Calculated properties

formula	symmetry	case	theory	result	experiment
barium manganate(V)	R-3m	under uniaxial strain of +1.5% in the [0001] direction	WC	largest spin moment on one atom 1.548 μB	-
Mn<sub>3</sub>CoNi<sub>4</sub>	Cmmm	(001) plane strained biaxially by -1.6%	PBE	largest spin moment on one atom 3.387 μB; mean in-plane stress, positive in tension -4.752 GPa	-
CrFeCo4Ge2	R-3m	+2% biaxial strain in the (0001) plane	PBEsol	largest spin moment on one atom 2.852 μB; mean in-plane stress, positive in tension 8.399 GPa	-
MoMn3O8	P2/m	+1% biaxial strain in the (001) plane	PBE	largest spin moment on one atom 2.373 μB; energy relative to the unstrained cell 1.464 meV/atom; mean in-plane stress, positive in tension 2.613 GPa	-
CrPCl	-	sheet	PBE	largest spin moment on one atom 2.319 μB	-
MnCoGe2O6	C2/c	-	PBE+U	largest spin moment on one atom 4.630 μB	-
CdMnTe2	Pmmm	+2.4% shear strain between [010] and [100]	PBEsol	largest spin moment on one atom 3.993 μB; energy relative to the unstrained cell 1.874 meV/atom; shear stress 1.013 GPa	-
Sb<sub>2</sub>FeGaO<sub>6</sub>	R3	-	r²SCAN	largest spin moment on one atom 4.076 μB	-
Rb<sub>4</sub>NiO<sub>3</sub>	P-1	-	PBE+U	largest spin moment on one atom 1.610 μB	-
sodium iron trifluoride	Cmcm	(010) plane strained biaxially by +0.5%	PBE	largest spin moment on one atom 3.564 μB	unstrained NaFeF3 (Pnma): ordered moment 4.242 μB (for Fe, powder neutron diffraction)
nickel phosphorus trisulfide	C2/m	biaxially strained by +1.5% in the (001) plane, cell otherwise fixed	LDA	largest spin moment on one atom 1.047 μB	unstrained NiPS3 (monoclinic layered honeycomb, C2/m): ordered moment 1.05 μB (for Ni, quoted from earlier experiment)
Pb<sub>3</sub>Fe<sub>2</sub>Si<sub>4</sub>O<sub>14</sub>	P321	-	PBE+U	largest spin moment on one atom 4.190 μB	-
MnGeO<sub>4</sub>	Cmmm	(001) plane strained biaxially by -1%	PBEsol+U	largest spin moment on one atom 2.908 μB	-
Cu<sub>2</sub>CoF<sub>6</sub>	P-3m1	-	r²SCAN	largest spin moment on one atom 2.880 μB	-
Rb<sub>2</sub>MnTe<sub>2</sub>	Ibam	(001) plane strained biaxially by -2.25%	PBEsol+U	largest spin moment on one atom 4.496 μB	-
LaNiCd	Pnma	-	PBE	largest spin moment on one atom 0.000 μB	-